Simulation summary

low-pressure Mg3BN3, -1.5% [1-100] uniaxial strain by DFT-r2SCAN => mean transverse strain 0.470 %
B4 ZnO by DFT (LDA) (remark: without LO-TO splitting) => top optical phonon 558 cm-1; vs measured: highest zone-centre phonon = 552 cm⁻¹ (the silent B1 mode, at 10 K, by inelastic neutron scattering, on a single crystal)
magnesium zinc cadmium oxide Mg4ZnCdO6 (space group C2/m, monoclinic) by DFT-PBEsol => energy of formation -2.2 eV/atom
Ta3NiPt intermetallic (space group Fmm2, orthorhombic) by DFT-PBEsol (remark: doubtful: it relaxed to a cell whose proportions differ from the given one's by over 8%) => density of states within about 0.4 eV of the Fermi level 0.784 states/eV per atom, highest zone-centre vibration of the computed cell 203.5 cm⁻¹, energy of mixing from Ta3Ni2 and Ta3Pt2 in the I4/mmm structure -13.44 meV/atom
zirconium selenide ZrSe3 (space group P21/m, monoclinic), -1% [010] uniaxial strain by rVV10 => lowest optical phonon at the zone centre (negative if imaginary) 42.46 cm⁻¹
lead calcium sulfide PbCaS2 (space group R-3m, rhombohedral) by RPA@r2SCAN => energy of formation -1.6 eV/atom
delta′-NbN (space group P63/mmc, hexagonal), -1.5% [1-100] uniaxial strain by DFT-r2SCAN => lattice constant a 2.940 Å, lattice constant c 5.594 Å, density 8.395 g/cm³, mean distance to the nearest neighbour 2.197 Å, shortest distance from N to its first shell of neighbours 2.197 Å, longest distance from N to its first shell of neighbours 2.211 Å; vs measured: unstrained NbN (phase not stated): density = 8470 kg/m³; unstrained NbN (δ', anti-NiAs type, P63/mmc): a = 2.968, c = 5.535 Å (nominal formula, NbNx)
Hf4RhIn intermetallic (space group P4/mmm, tetragonal), -2.4% equibiaxial strain in (001) by DFT-r2SCAN => volume 20 Å³/atom
GeBi2SeTe3 (space group R3m, rhombohedral) by r2SCAN+rVV10 (remark: without LO-TO splitting) => top optical phonon 182 cm-1
LaAsO4 (space group I41/a, tetragonal) by r2SCAN+D3(BJ)-ATM (remark: without LO-TO splitting) => top optical phonon 834 cm-1
PdNiSn4 (space group P4/mmm) by DFT-r2SCAN => density of states within about 0.2 eV of the Fermi level 0.409 states/eV per atom
GaAl2P2Sb (space group I-4m2) by DFT-PBEsol => volume 23 Å³/atom
TaAg2Al3 intermetallic (space group P4mm, tetragonal) by DFT-HSE06 => volume 17 Å³/atom
Sc2Zn3Al (space group Cm) by DFT-r2SCAN => mean distance from the Sc site to its 16 nearest neighbours 3.156 Å
ordered AgI0.25Cl0.75 (space group Pm-3m, cubic) by DFT-r2SCAN => energy of formation -0.5 eV/atom
rocksaline MgMoN2 by DFT-PBEsol (remark: without LO-TO splitting) => top optical phonon 781 cm-1
LiSeAsS (space group Pm) by DFT-r2SCAN => elastic Debye temperature 278.4 K
Sr4GeSn (space group R-3m) by SOGGA11-X => computed band gap 2.2 eV
lead tin oxide PbSn4O9 (space group C2, monoclinic) by DFT-PBEsol => volume 16 Å³/atom
Ba6Se3TeS2 (space group C2/m, monoclinic), -3% equibiaxial strain in (001) by PET-OMat-S (machine-learned potential) => volume 36 Å³/atom
In4AsPBi2 (space group I-4), +1.5% biaxial strain in the (001) plane by DFT-r2SCAN => lattice constant a 6.487 Å, lattice constant c 12.42 Å, density 6.246 g/cm³, mean distance to the nearest neighbour 2.688 Å, shortest distance from P to its first shell of neighbours 2.599 Å, longest distance from P to its first shell of neighbours 2.599 Å
Bi3SbS4Br4 (space group P1, triclinic), +1.2% equibiaxial strain in (100) by rVV10 => lowest optical phonon at the zone centre (negative if imaginary) 30.88 cm⁻¹
WAl intermetallic (space group P4/nmm, tetragonal) by DFT-r2SCAN => lattice constant a 3.246 Å, lattice constant c 5.827 Å, density 11.41 g/cm³, mean distance to the nearest neighbour 2.692 Å
titanium tin oxide TiSnO4 (space group I41md, tetragonal) by DFT-PBEsol => volume 11 Å³/atom
zinc indium selenide ZnIn2Se4 (space group P-42m, tetragonal), -1% equibiaxial strain in (001) by PET-OMat-S (machine-learned potential) (remark: without LO-TO splitting) => top optical phonon 205 cm-1
yttrium lutetium gallium nitride Y2LuGaN (space group P4/mmm, tetragonal) by DFT-PBEsol => lowest optical phonon at the zone centre (negative if imaginary) 92.46 cm⁻¹
Fr6Se2IBr (space group P-6m2), +2% biaxial strain in the (0001) plane, other dimensions held by DD-r2SCANH => computed smallest direct gap 3.231 eV
francium cesium platinum hydride Fr3CsPt2H4 (space group Amm2, orthorhombic), -1.5% equibiaxial strain in (100) by DFT-HSE06 => computed smallest direct gap 2.084 eV
In4GaAs4Sb (space group R3m, rhombohedral) by DFT-HSE06 => volume 29 Å³/atom
ordered CdS0.2Te0.8 (space group Imm2, orthorhombic) by mBJ => computed smallest direct gap 1.602 eV
Cu2TlAlSeS3 (space group P1, triclinic) by rev-vdW-DF2 (remark: doubtful: it includes the strain energy of another functional's geometry) => energy of formation -0.6 eV/atom
Ni5PtRh2 intermetallic (space group I4/mmm, tetragonal) by DFT-r2SCAN => density 11.78 g/cm³, mean distance to the nearest neighbour 2.572 Å, lattice constant a 5.236 Å, lattice constant c 7.143 Å, mean distance from Ni to its 12 nearest neighbours 2.587 Å, mean distance from Pt to its 12 nearest neighbours 2.587 Å